DFT results

* GaAlNP (space group Pmm2, No. 25), N-site Si (Si(N)), with 25% silicon: DFT (PBEsol) lattice constant a 3.645 Å, lattice constant b 3.664 Å, lattice constant c 4.940 Å, mean distance from the doped site to its 4 nearest neighbours 2.345 Å, change in volume per atom 9.459 %
* SiGe5N8 (space group Pm), neutral Cu interstitial, 28-atom cell, from the pure elements: MACE-MPA-0+D3(BJ) (machine-learned potential) formation energy 1.92 eV
* (11-20) Cd2HgS2Te surface (space group P3m1, No. 156), 4.3-Å-thick slab: SCAN calculated smallest direct gap 1.962 eV
* (11-20) O2-type LiCoO2 surface, 7.0-Å-thick slab: PBE+U electron affinity 4.26 eV
* KAgIn2Se2 (space group P-3m1, No. 164): SevenNet-0 (machine-learned potential) (remark: without LO-TO splitting) highest zone-center phonon frequency 165 cm⁻¹
* TiSn2S3Se3, nanosheet: DFT (PBEsol) formation energy -0.60 eV per atom
* TaW (space group P2/m), (010) surface, 20.4 Å film: DFT (r2SCAN) density of states within about 0.2 eV of the Fermi level 0.772 states/eV per atom
* Nb2WVO8 (space group Cmm2), (010) surface, 6.8 Å film: DFT (r2SCAN) (remark: not the ground state) work function 4.96 eV
* SrCdSnH2 (space group P3m1): DFT (r2SCAN) bulk modulus 39 GPa
* WS2 (space group P6_3/mmc, No. 194), nanosheet, 3 monolayers: rev-vdW-DF2 electron affinity 4.14 eV [experimental value: WS2 (R3m): electron affinity = 3.62 eV (film, 1 layer, inverse photoemission with UPS)]
* w-InN, In-site Eu (Eu(In)), with 25% europium: DFT (r2SCAN) net spin moment of the cell 6 μB, largest spin moment on one atom 6.043 μB
* Ba4Mg2P3Cl3 (space group C2/m, No. 12): DFT (r2SCAN) (remark: doubtful: it includes the strain energy of another functional's geometry) formation energy -1.58 eV per atom
* (0 0 1) W2MoSi6 surface (space group C2/m, No. 12), 8.9-Å-thick slab: DFT (PBE) surface energy 2.71 J/m²
* HfTi2NbN4 (space group Pmm2), neutral Nb vacancy, 32-atom cell, from the pure elements: DFT (PBEsol) (remark: doubtful: it includes the strain energy of another functional's geometry) formation energy 1.92 eV
* tetragonal BaO2, Ba-site Y (Y(Ba)), 1 out of 8: DFT (r2SCAN) net spin moment of the cell 0.998 μB, largest spin moment on one atom 0.504 μB
* PtTe (space group R-3m), sheet, 1 layer: rev-vdW-DF2 density of states within about 0.2 eV of the Fermi level 0.608 states/eV per atom
* PtNiSi2 (space group Pmc21): SevenNet-0 (machine-learned potential) volume 13.7 Å³ per atom
* AgCd (space group Pm-3m), (110) surface, 9.4 Å film: PW91 calculated band gap 0.00 eV [experimental value: bulk AgCd (Pm-3m): band gap = 0 eV (metallic, no gap)]
* half-Heusler TaFeSb (space group F-43m, No. 216): rSCAN mean electron effective mass 0.35 electron masses
* MnP, (001)-oriented film, around 9 Å in thickness: r²SCAN+rVV10 (remark: doubtful) calculated band gap 0.00 eV
* (11-20) InAlAsSb surface (space group R3m, No. 160), 4.3-Å-thick slab: DFT (PBEsol) mean distance to the nearest neighbour 2.531 Å, distance between the film's outermost nuclei 3.165 Å, shortest distance between two atoms 2.409 Å
* KTlCl2 (space group P-3m1): HSE06@PBE calculated band gap 4.58 eV
* SnGe (space group I-4m2, No. 119): GFN1-xTB (tight binding) volume 28.5 Å³ per atom
* (1 1 0) zinc-blende GaSb surface, 4.4-Å-thick slab: DFT (LDA) calculated band gap 0.96 eV [experimental value: bulk GaSb (zinc blende, F-43m): band gap = 0.81 eV (0 K, temperature-dependent photoluminescence)]